First-principles data

In5AlN3As3 (space group P3m1, No. 156) | r2SCAN+D3(BJ) | average DOS within approximately ±0.4 eV of the Fermi level 0.145 states/eV per atom
iron distannide (FeSn2) (space group Fddd, No. 70), ferromagnetic (010) planes stacked antiferromagnetically | HSE06 | average DOS within approximately ±0.4 eV of the Fermi level 0.336 states/eV per atom | max. atomic spin moment ms 3.029 μB | ΔE relative to the FM-initialized calculation 260.3 meV per Fe atom [experiment: FeSn2 (I4/mcm): ordered moment 1.7 μB (for Fe, at 5 K)]
tantalum ditelluride (TaTe2) (space group P63/mmc, No. 194) | rev-vdW-DF2 | average DOS within approximately ±0.4 eV of the Fermi level 0.620 states/eV per atom
RbFeCl3 (space group Pm-3m, No. 221) | SCAN+rVV10 (remark: doubtful: the average over energy may be far from the value at the Fermi level itself, and can even change the other way) | average DOS within approximately ±0.4 eV of the Fermi level 0.828 states/eV per atom
Hf5Zr3Pt2Cu2 (space group Cm, No. 8), pressurized to 4.5 GPa | PBEsol | average DOS within approximately ±0.4 eV of the Fermi level 0.647 states/eV per atom
neptunium disilicide (NpSi2) (space group C2/c, No. 15) | HSE06 | average DOS within approximately ±0.4 eV of the Fermi level 0.492 states/eV per atom | max. atomic spin moment ms 3.537 μB
SnPt2MoS8 (space group P2/m) | r2SCAN+rVV10 | average DOS within approximately ±0.4 eV of the Fermi level 0.273 states/eV per atom
ZnAs2 (space group Pa-3) | r2SCAN+D4 | average DOS within approximately ±0.4 eV of the Fermi level 0.507 states/eV per atom
Co6NiTa2V2 (space group P3m1), -3% biaxial strain in the (0001) plane | HSE06 | average DOS within approximately ±0.4 eV of the Fermi level 0.374 states/eV per atom
Hf6Zn4CdSi (space group Cmmm) | vdW-DF-cx | average DOS within approximately ±0.4 eV of the Fermi level 0.713 states/eV per atom
WRuIr2O8 (space group Cmm2, No. 35) | LDA | average DOS within approximately ±0.4 eV of the Fermi level 0.501 states/eV per atom
ZrNbCAs (space group P-3m1, No. 164), +1.2% (10-10) biaxial strain | r²SCAN | average DOS within approximately ±0.4 eV of the Fermi level 0.360 states/eV per atom | strain energy per atom 4.915 meV per atom | mean in-plane stress σ∥ (positive = tensile) 4.107 GPa
C26H12Br4GaS14 (space group P21/m, No. 11), ε_biax = +1.6% in the (001) plane, all other strains zero | LDA | average DOS within approximately ±0.4 eV of the Fermi level 0.059 states/eV per atom
V2CrRh5 (space group Imm2, No. 44) | PBEsol | average DOS within approximately ±0.4 eV of the Fermi level 0.939 states/eV per atom | spin polarisation of the electronic states near the Fermi level -5.23 % | max. atomic spin moment ms 1.232 μB | energy difference ΔE with respect to the Amm2 arrangement having 100% dissimilar-atom pairs 8.334 meV per atom
HfTiRh6In4 (space group Amm2, No. 38), +1% (001) biaxial strain | PBEsol | average DOS within approximately ±0.4 eV of the Fermi level 0.462 states/eV per atom | strain energy per atom 2.044 meV per atom | mean in-plane stress σ∥ (positive = tensile) 2.217 GPa
HfPt6Al (space group Amm2, No. 38) | PBEsol | average DOS within approximately ±0.4 eV of the Fermi level 0.455 states/eV per atom
Ga2InNAs2 (space group P3m1, No. 156) | r2SCAN+D4 | average DOS within approximately ±0.4 eV of the Fermi level 0.119 states/eV per atom
Ru6Al4SiGe (space group C2/m), +1% uniaxial strain along [100] | PBEsol | average DOS within approximately ±0.4 eV of the Fermi level 0.569 states/eV per atom | strain energy per atom 1.269 meV per atom | longitudinal stress in uniaxial tension (+) or compression (−) 3.141 GPa
AgCr4MnSe8 (space group F-43m, No. 216), ε_biax = -2.4% in the (001) plane, all other strains zero | PBEsol | average DOS within approximately ±0.4 eV of the Fermi level 0.278 states/eV per atom | spin polarisation of the electronic states near the Fermi level 72.58 % | max. atomic spin moment ms 3.907 μB | strain energy per atom 13.69 meV per atom | mean in-plane stress σ∥ (positive = tensile) -4.552 GPa
Ca2FeRu3Si2P2 (space group C2, No. 5) | r²SCAN | average DOS within approximately ±0.4 eV of the Fermi level 0.492 states/eV per atom
Mo16AgAu (space group C2/m, No. 12) | PBEsol | average DOS within approximately ±0.4 eV of the Fermi level 0.861 states/eV per atom
Mo2Re2S7Te (space group Pm, No. 6) | LDA | average DOS within approximately ±0.4 eV of the Fermi level 0.458 states/eV per atom
VW3Se8 (space group Pmm2), -1% biaxial strain in the (010) plane | r2SCAN+D3(BJ) | average DOS within approximately ±0.4 eV of the Fermi level 0.280 states/eV per atom | strain energy per atom 2.974 meV per atom | mean in-plane stress σ∥ (positive = tensile) -2.393 GPa
LuPd3Au (space group P1, No. 1) | PBEsol | average DOS within approximately ±0.4 eV of the Fermi level 0.534 states/eV per atom
Hf7AlC2N2 (space group Pmm2), -1.5% biaxial strain in the (001) plane | r²SCAN | average DOS within approximately ±0.4 eV of the Fermi level 0.437 states/eV per atom | strain energy per atom 9.613 meV per atom | mean in-plane stress σ∥ (positive = tensile) -6.853 GPa
Cu4In3Bi (space group Pmm2, No. 25) | r2SCAN+SOC | average DOS within approximately ±0.4 eV of the Fermi level 0.358 states/eV per atom
Fe3MnNi8 (space group C2/m, No. 12) | LDA | average DOS within approximately ±0.4 eV of the Fermi level 1.134 states/eV per atom | spin polarisation of the electronic states near the Fermi level -26.44 % | max. atomic spin moment ms 2.661 μB
B2Sb4N3P3 (space group P3m1, No. 156) | HSE06 | average DOS within approximately ±0.4 eV of the Fermi level 0.229 states/eV per atom
IrCo6Ti5 (space group Cmmm, No. 65), constrained to the IrCo6Ni5 lattice | HSE06 | average DOS within approximately ±0.4 eV of the Fermi level 0.606 states/eV per atom
Pd9Ni2Te (space group P4/mmm) | r²SCAN | average DOS within approximately ±0.4 eV of the Fermi level 1.103 states/eV per atom | spin polarisation of the electronic states near the Fermi level -41.63 % | max. atomic spin moment ms 0.963 μB
Fe5Ge3 (space group I4/mcm, No. 140) | r²SCAN | average DOS within approximately ±0.4 eV of the Fermi level 0.652 states/eV per atom | spin polarisation of the electronic states near the Fermi level -46.08 % | max. atomic spin moment ms 2.592 μB [experiment: Fe5Ge3 (B8_2, P63/mmc): ordered moment 2.4 μB (for Fe, 0 K, 2c site)]
TiMoCo6 (space group P4/mmm), P4/mmm order with 67% unlike pairs | r²SCAN | average DOS within approximately ±0.4 eV of the Fermi level 0.844 states/eV per atom | total energy with respect to the Fm-3m-ordered phase -4.502 meV per atom